DFT results

WGe<sub>2</sub> (tungsten digermanide) in I4/mmm by r2SCAN (remark: without LO-TO splitting) → top optical phonon 272 cm⁻¹
BrCl<sub>4</sub>INa<sub>2</sub>S in I4 by r²SCAN+D3(BJ)-ATM+SOC → calculated smallest direct gap 1.945 eV
BeMg<sub>3</sub>S<sub>4</sub> in P-43m by LDA → hole mass (harmonic mean over directions) 0.702 m_e, shear modulus (Hill average) 25.30 GPa, Young's modulus (Hill average) 67.71 GPa, elastic constant C11 90.55 GPa, elastic constant C12 59.36 GPa, elastic constant C44 35.00 GPa
La<sub>2</sub>Lu<sub>2</sub>S<sub>4</sub>SeTe in C2 by PBEsol (remark: doubtful: the cell and its end members may not have kept one structure) → energy of mixing from Lu4S4TeSe and La4S4TeSe in the C2/m structure 26.56 meV/atom
Pd4InGa3Sn4 in P-43m by HSE06 → energy of formation -0.49 eV per atom
Cu<sub>2</sub>SnTe<sub>3</sub> in Cm by LDA → volume 27.6 Å³ per atom
Br<sub>6</sub>LaRb<sub>3</sub> in C2/m, on the lattice of Rb3LaCl6 by HSE06+BSE (remark: doubtful) → binding energy of the lowest direct exciton 1.718 eV, energy of the lowest bright exciton 4.188 eV, refractive index at 589 nm with excitons 1.913
ordered Sn<sub>0.6</sub>Si<sub>0.4</sub> in Imm2, -1% uniaxial strain along [010] by HSE12s → volume 28.3 Å³ per atom
Ag<sub>2</sub>GeSTe<sub>2</sub> in Cmc2<sub>1</sub>, at 1 GPa by GAM (remark: without LO-TO splitting) → top optical phonon 303 cm⁻¹
F<sub>6</sub>HgLiRb in P312 by PBEsol → lowest optical phonon at the zone centre (negative if imaginary) -105.5 cm⁻¹
Ca2LiO2Br in R-3m by SevenNet-0 (machine-learned potential) → lowest optical phonon at the zone centre (negative if imaginary) 65.86 cm⁻¹
Bi<sub>2</sub>CaMg<sub>2</sub> in P-3m1, at 1 GPa by PET-OMAD-S+D3(BJ) (machine-learned potential) → volume 27.3 Å³ per atom [experiment: Bi2CaMg2 (P-3m1) at ambient pressure: volume = 29.76 Å³/atom (diffraction)]
As<sub>2</sub>BaCuSr in Cmc2<sub>1</sub> by PET-OMat-S (machine-learned potential) (remark: doubtful: it relaxed to a cell whose proportions differ from the given one's by over 8%; without LO-TO splitting) → top optical phonon 207 cm⁻¹
Rb2HfCl4Br2 in I4/mmm by r2SCAN → calculated band gap 4.05 eV
AsCu<sub>4</sub>Mg<sub>4</sub>P<sub>3</sub> in I4mm by r2SCAN → hole mass (harmonic mean over directions) 0.163 m_e, highest zone-centre vibration of the computed cell 325.8 cm⁻¹, energy of mixing from MgCuAs and MgCuP in the P4/nmm structure 3.546 meV/atom
Hf<sub>2</sub>InV in P4/mmm by rSCAN → density of states within about 0.2 eV of the Fermi level 0.971 states/eV per atom, mean Fermi velocity 3.024 10⁵ m/s
TiTaNi2Al4 in Pmm2 by PET-OMat-S (machine-learned potential) → energy of formation -0.31 eV per atom
As<sub>2</sub>CsMg<sub>2</sub>Na in P4mm by M05-2X → calculated band gap 3.35 eV
AgAl<sub>3</sub>CuNiZr<sub>3</sub> in P-6 by EAM (force field) → elastic constant C44 43.53 GPa, Poisson's ratio (Hill average) 0.422, longitudinal speed of sound in a polycrystal 4.548 km/s, transverse speed of sound in a polycrystal 1.671 km/s, elastic Debye temperature 217.7 K
NbZr3C4 in Pmmm by r2SCAN → density 6.854 g/cm³, mean distance to the nearest neighbour 2.305 Å, lattice constant a 3.286 Å, lattice constant b 4.642 Å, lattice constant c 6.586 Å, mean distance from the Zr site to its 6 nearest neighbours 2.334 Å
Mg<sub>3</sub>NiO<sub>4</sub> in Pm-3m, -1.5% uniaxial strain along [110] by PBEsol → net moment 0.00 μB per atom
AgCsF<sub>6</sub>Pt in P312 by r2SCAN → energy of formation -1.90 eV per atom
Al<sub>2</sub>Au<sub>2</sub>SSe<sub>3</sub> in P1 by mBEEF (remark: doubtful: it includes the strain energy of another functional's geometry) → energy of formation -0.60 eV per atom
Ca<sub>4</sub>O<sub>5</sub>Pb in I4, on the lattice of Sr4PbO5 by RS-DDH → calculated smallest direct gap 4.700 eV